GaCaGeH [P3m1] (+2% equibiaxial strain in (0001)) was studied in DFT (PBEsol), where its strain energy per atom equals 7.013 meV/atom and its mean in-plane stress σ∥ (positive = tensile) equals 3.219 GPa.
ZnO [F-43m] was studied in PET-MAD-S 1.6 (machine-learned potential), where its GH equals 39.56 GPa, its E_Hill equals 108.9 GPa and its total energy per atom referenced to the wurtzite (B4) structure equals 8.25 meV/atom. In experiments on ZnO (P63mc), the shear modulus is 44.2 GPa and the Young's modulus is 124 GPa (298 K).
Pt6GeSi2 [P-6] was studied in PET-OMat-S (machine-learned potential), where its compression modulus equals 193 GPa.
Within DFT (PBEsol), the scandium gallium aluminum nitride ScGa2Al3N6 [C2/m] is found to have a compression modulus of 239 GPa.
hexagonal Ag2O [P-3m1] (+1.5% biaxial strain in the (0001) plane) was studied in DFT (PBEsol), where its volume per atom equals 13.8 Å³ per atom. In the lab, unstrained Ag2O (Pn-3m) shows a volume of 17.98 Å³/atom (diffraction).
ZrCdCSe [P3m1] was studied in DFT (PBEsol), where its lowest ω_opt(Γ) (< 0 if imaginary) equals 74.37 1/cm.
Within DFT (r2SCAN), ordered Si0.625Ge0.375 [P-43m] is found to have a theoretical Eg (direct) of 0.698 eV.
Within LDA+U, MgGeTi2O6 [R3] is found to have a mh* (harmonic average over directions) of 5.601 m_e.